DFT results

Crystal	Space group	System	Theory	Remark	Result	measured
La2AgIn3	P3m1	at 3 GPa	r2SCAN+SOC	-	N(E) within ~0.2 eV of E_F 0.157 states/eV per atom	-
HfMo2N2	Immm	-	HSE06	-	theoretical band gap 0.00 eV	-
Sb₂Se₂Te	R3̄m, No. 166	uniaxial strain ∥ [112̄0]: -1%	LDA	-	cell volume per atom 27.2 Å3/atom	unstrained Sb2Se2Te (R3m): volume 28.79 Å³/atom (diffraction)
BiSbSe₂Te	P2₁/m, No. 11	under 3 GPa	r2SCAN+D3(BJ)	-	theoretical band gap 0.47 eV	BiSbSe2Te (tetradymite solid solution, R-3m) at ambient pressure: band gap 0.3 eV (77 K, scanning tunneling spectroscopy)
C₃GePb₃Sn	R3m, No. 160	-	PBEsol	-	heat of formation 1.11 eV/atom	-
YZn₂Zr	P4/mmm, No. 123	-	r2SCAN	-	N(E) within ~0.4 eV of E_F 0.701 states/eV per atom	-
Ga7P2As4Sb	R3m	-	MACE-MPA-0 (machine-learned potential)	-	elastic constant C44 29.99 GPa; ν_VRH 0.279; empirical-model Hv 5.064 GPa; polycrystalline longitudinal elastic wave velocity v_l 4.736 km/s; transverse sound velocity v_t of the polycrystalline aggregate 2.622 km/s; elastic-constant Debye temperature T_D 303.1 K	-
CuRh₂Ti₃	Cmmm, No. 65	-	HSE06	-	N(E) within ~0.2 eV of E_F 0.502 states/eV per atom	-
AsBGa₃N₃	P3m1, No. 156	-	PBEsol	-	lowest ω_opt(Γ) (< 0 if imaginary) 86.50 cm-1	-
Mo₂N₄TiZr	Pmmm, No. 47	-	PBEsol	-	lowest ω_opt(Γ) (< 0 if imaginary) -196.1 cm-1	-
Fe₇MnN₂	I4/mmm, No. 139	-	PBEsol	doubtful	total magnetic moment per atom 1.22 μB/atom	-
Hg₂S₃Se₂Zn₃	R3m, No. 160	-	PET-OMat-S (machine-learned potential)	-	elastic constant C44 20.21 GPa; ν_VRH 0.321; polycrystalline longitudinal elastic wave velocity v_l 3.779 km/s; transverse sound velocity v_t of the polycrystalline aggregate 1.942 km/s; elastic-constant Debye temperature T_D 224.0 K	-
AgGa₂Zr	P4/mmm, No. 123	-	HSE06	-	N(E) within ~0.2 eV of E_F 0.276 states/eV per atom; avg. Fermi velocity v_F 7.916 10⁵ m/s; modulus of rigidity (Hill average) 57.66 GPa; VRH Young's modulus 147.2 GPa; elastic constant C11 167.8 GPa; elastic constant C12 85.18 GPa	-
PSr	P6̄m2, No. 187	-	PBEsol	-	theoretical band gap 0.43 eV	-
ordered Mo₀.₇₅W₀.₂₅N₂	P6̄m2, No. 187	-	r2SCAN	-	electron effective mass m* 0.59 m_e	-
Be₂N₃P	Cmc2₁, No. 36	-	evGW@r2SCAN	-	theoretical direct gap E_g,dir 7.204 eV	-